Computed values

compound & symmetry & case & theory & remark & result & observed \\
\hline
ZnGeN2 & P21/c & (010) surface, 12.7 Å film & RPBE & - & computed smallest direct gap 1.688 eV & bulk ZnGeN2 (Pna21): band gap = 3.2 eV (powder, diffuse reflectance at room temperature) \\
trigonal Mo$_3$NbC$_2$N$_2$ & P3m1, #156 & B at the C position (next to 6 Mo), 1-in-8 replacement & DFT (PBE) & - & density of states within about 0.4 eV of the Fermi level 0.318 states/eV per atom & - \\
alpha-gallium & - & (010) surface, 3.9 Å thin film & DFT (PBE) & doubtful & density of states within about 0.2 eV of the Fermi level 0.370 states/eV per atom & - \\
orthorhombic WNbCN & Pmm2, #25 & Bi at the W position, dopant: Bi, 25% & DFT (PBE) & - & density of states within about 0.4 eV of the Fermi level 0.266 states/eV per atom & - \\
tetragonal titanium orthosilicate & I4$_1$md, #109 & - & r2SCAN meta-GGA & - & volume 9.1 Å³ per atom & - \\
calcite-type zinc carbonate & - & - & MACE-MPA-0 (machine-learned potential) & - & volume 9.9 Å³ per atom & volume = 9.39 Å³/atom (diffraction) \\
chalcopyrite CuBS$_2$ & - & (110) surface, 7.0 Å thin film & revTPSS & - & ionization energy 5.36 eV & - \\
vacancy-ordered double perovskite rubidium hexachlorotitanate & - & (111) surface, 22.8 Å thin film & PET-OMat-S (machine-learned potential) & - & surface energy 0.04 J/m² & - \\
AlH3 & Fd-3m & - & HSE06@PBE & - & computed band gap 4.22 eV & AlH3 (R-3c): optical gap = 3.72 eV (powder, UV-vis diffuse reflectance absorption edge) \\
trigonal stannic oxide & P3$_2$21, #154 & (0001) surface, 6.4 Å thin film & DFT (PBE) & - & mean distance to the nearest neighbour 2.004 Å; distance between the film's outermost nuclei 3.042 Å; shortest distance between two atoms 1.950 Å & - \\
monoclinic AlGa$_2$BN$_2$As$_2$ & Pm, #6 & - & r2SCAN+rVV10 & doubtful: it includes the strain energy of another functional's geometry & energy of mixing from GaAlNAs and GaBNAs in the P3m1 structure 53.05 meV/atom & - \\
CoIr2 & C2/c & (001) surface, 10.8 Å film & r2SCAN meta-GGA & - & density of states within about 0.2 eV of the Fermi level 1.129 states/eV per atom; spin polarisation near the Fermi level -13.18 %; largest spin moment on one atom 1.944 μB & - \\